- Pt₄Te₃Br₄(0 1 1) slab (P1̄): HSE06, as a correction to r2SCAN+rVV10 HSE06 ionization potential of the most stable surface 6.06 eV, electron affinity (EA) from the HSE06 hybrid functional 4.84 eV
- M'-YTaO₄ (P2/c): DFT-HSE06 mean atomic volume 12.3 Å3/atom [experimental value: volume 12.21 Å³/atom (diffraction)]
- BaFeF4 (Cmc21): DFT-r2SCAN shear modulus μ 23 GPa, tensile modulus 62 GPa
- ZnGaAsS (Pca21): HSE06+D3 net magnetic moment μ 0.00 μB/atom
- alpha-GaPO4 (P3121): r2SCAN+rVV10 shear modulus μ 29 GPa, tensile modulus 72 GPa
- Sr₂₃CdNi₂₄O₇₂ (Cm): r2SCAN+U theoretical E_gap 1.86 eV
- Si2Se (Cmcm): DFT-r2SCAN elongation of the equilibrium crystal shape 1.261, largest {hkl} Wulff area fraction 91 %
- ZrTe (P6̄m2): r2SCAN+rVV10 ΔH_f -1.07 eV atom⁻¹
- AlGeSe3 (P-31m), neutral Se vacancy, Se-rich: r2SCAN+rVV10 E_f 1.42 eV
- MgHfO₃(112̄6) slab (R3c): DFT-r2SCAN E_surf 1.89 J m-2
- Zr₃TiN₄(011̄8) slab (R3̄m): RPBE DFT-RPBE adsorption energy E_ad of molecularly adsorbed N₂ -0.32 eV
- Fe₈PdGa₇Te₈O₄₈ (C2): DFT-HSE06 (remark: the magnetic order is undecided) maximum magnetic moment on an individual atom 4.13 μ_B, magnetization 0.14 T, energy change from FM to the most stable non-FM ordering -9 meV per magnetic atom
- Mg₃Zn₃Ga₈(1 2 3) slab (Immm), slab: large: DFT-r2SCAN H adsorption energy (r2SCAN) -0.105 eV
- NiSi₁₅(CN₂)₈N₁₆ (P1): DFT-r2SCAN (remark: the magnetic order is undecided) net magnetic moment μ 0.00 μB/atom
- DyHCl2 (P63/mmc): rev-vdW-DF2 calculated density 5.03 g/cm3, formation energy with respect to competing phases -39 meV atom⁻¹
- TlF₃(1 2 1) slab (Immm): DFT-r2SCAN E_surf 0.31 J m-2
- InGeSe₃ (P3̄1m): G0W0 with spin-orbit coupling theoretical E_gap 1.57 eV
- BaSr₁₅Nb₈O₂₄N₈ (Cm): DFT-r2SCAN mean atomic volume 14.9 Å3/atom
- RuPS (P2₁/c): HSE06 with spin-orbit coupling where it matters, averaged at 300 K, over all directions HSE06 mean hole effective mass m_h* 0.83 m0
- ZrMoN₂ (R3̄m): DFT-r2SCAN bulk modulus B 295 GPa
- SrCu₂Zn₃ (Cmcm): DFT-r2SCAN rms Fermi velocity 6.03 10⁵ m/s, plasma frequency for light polarized along a 4.20 eV, unscreened plasma frequency along b 4.93 eV, c-axis plasma energy ħω_p 4.41 eV
- HfTaN (P3̄m1): DFT-r2SCAN net magnetic moment μ 0.00 μB/atom
- Li₂SiO₃ (Cmc2₁): DFT-HSE06 ΔH_f -2.63 eV atom⁻¹ [experimental value: formation enthalpy -1648.1 kJ/mol (298 K)]
- TaMoN (P4/nmm): DFT-PBEsol theoretical E_gap 0.00 eV